PbCrF6 (lead chromium fluoride) in #166 was studied in BEEF-vdW, where its V/N equals 14 Å³ per atom.
Within GGA-PBEsol, LaSc5SiSe3S2 in Cm is found to have a V/N of 20 Å³ per atom.
Within SevenNet-0 (machine-learned potential), CdAl2HfO6 in P-6m2 is found to have a V/N of 13 Å³ per atom.
Within r²SCAN, V3CP in #63 is found to have a V/N of 11 Å³ per atom.
Zr2PdMn3Al2 in P3m1 (no spin) was studied in r²SCAN, where its V/N equals 16 Å³ per atom.
Within optB88-vdW, fcc iridium in #225 is found to have a V/N of 15 Å³ per atom. Experiment gives it a volume of 14.15 Å³/atom (diffraction).
Within MACE-MPA-0 (machine-learned potential), Ca3Hf2Se7 in I4/mmm is found to have a V/N of 27 Å³ per atom.
CoPt2Ni3Si6 (cobalt platinum nickel silicide) in #99 was studied in MACE-MPA-0 (machine-learned potential), where its V/N equals 13 Å³ per atom.
C30H10F6N2O4S2 in P21/c was studied in rVV10, where its V/N equals 11 Å³ per atom. Experiment gives C30H10F6N2O4S2 (P21/c) a volume of 11.15 Å³/atom (296 K, diffraction).
Within r2SCAN0, In2Ga2PSb3 in #156 (P = 4 GPa) is found to have a V/N of 27 Å³ per atom.
Within GGA-PBEsol, MoSbF6 in #148 is found to have a V/N of 16 Å³ per atom.
PtCu5 intermetallic in #10 was studied in r²SCAN, where its V/N equals 12 Å³ per atom.
Within SevenNet-0 (machine-learned potential), Mg3Y4Co2 intermetallic in #10 (ε_[100] = -1.5%, uniaxial) is found to have a V/N of 24 Å³ per atom.
Within r²SCAN, Al3RhCo4Ir4 intermetallic in #10 is found to have a V/N of 13 Å³ per atom.
Within r²SCAN, Nb3Si5C8 in #156 (ε_[1-100] = +2.4%, uniaxial) is found to have a V/N of 12 Å³ per atom.
GeS in Pmma was studied in DFT-LDA, where its V/N equals 25 Å³ per atom. Measurements on GeS (Pnma) find a volume of 20.54 Å³/atom (diffraction).
Within PET-MAD-S 1.6 (machine-learned potential), Cr6Al2GaB6 (chromium aluminum gallium boride) in #12 (+1% equibiaxial strain in (100)) is found to have a V/N of 9 Å³ per atom.
Within MACE-MPA-0 (machine-learned potential), Mg5Zr3 in I4/mmm is found to have a V/N of 22 Å³ per atom.
Ba6Bi3O2 (barium bismuth oxide) in #139 was studied in MACE-MPA-0 (machine-learned potential), where its V/N equals 39 Å³ per atom.
Within HSE06+D3(BJ), C12H12Br4CuN2 in #2 (-0.8% equibiaxial strain in (100)) is found to have a V/N of 12 Å³ per atom. As measured, unstrained C12H12Br4CuN2 (P-1) has a volume of 12.62 Å³/atom (120 K, diffraction).
PbHg2S2Se in #5 was studied in r2SCAN+rVV10, where its V/N equals 26 Å³ per atom.
Within r²SCAN, PtCd3 intermetallic in #139 is found to have a V/N of 18 Å³ per atom.
SrGeCl6 in Fm-3m was studied in SevenNet-0 (machine-learned potential), where its V/N equals 36 Å³ per atom.
Within optPBE-vdW, Mg2Y3 intermetallic in #123 (P = 3 GPa) is found to have a V/N of 27 Å³ per atom.
Within GGA-PBEsol, CaPb3 intermetallic in #221 is found to have a V/N of 29 Å³ per atom. Measurements on CaPb3 (Pm-3m) find a volume of 29.25 Å³/atom (diffraction).
Within MACE-MPA-0 (machine-learned potential), Pt3Co4Ni intermetallic in #6 is found to have a V/N of 13 Å³ per atom.
Rh3Au in Pm-3m was studied in GGA-PBEsol, where its V/N equals 14 Å³ per atom.
Nb6FeBi2 intermetallic in #189 was studied in MACE-MPA-0 (machine-learned potential), where its V/N equals 19 Å³ per atom.
C10H2Cl2O2S2 in P21/c (at 8 GPa) was studied in PET-OMat-S+D3(BJ) (machine-learned potential), where its V/N equals 11 Å³ per atom. Experiment gives C10H2Cl2O2S2 (P21/c) at ambient pressure a volume of 14.55 Å³/atom (100 K, diffraction).
Hg2Be3Se3Te2 in #8 (ε_[010] = +2%, uniaxial) was studied in GGA-PBEsol, where its V/N equals 23 Å³ per atom.
Sb2CuCS2 in #156 was studied in HSE, where its V/N equals 19 Å³ per atom.
ordered Ta0.25Nb0.75S2 in #44 (P = 3 GPa) was studied in GFN1-xTB (tight binding), where its V/N equals 15 Å³ per atom.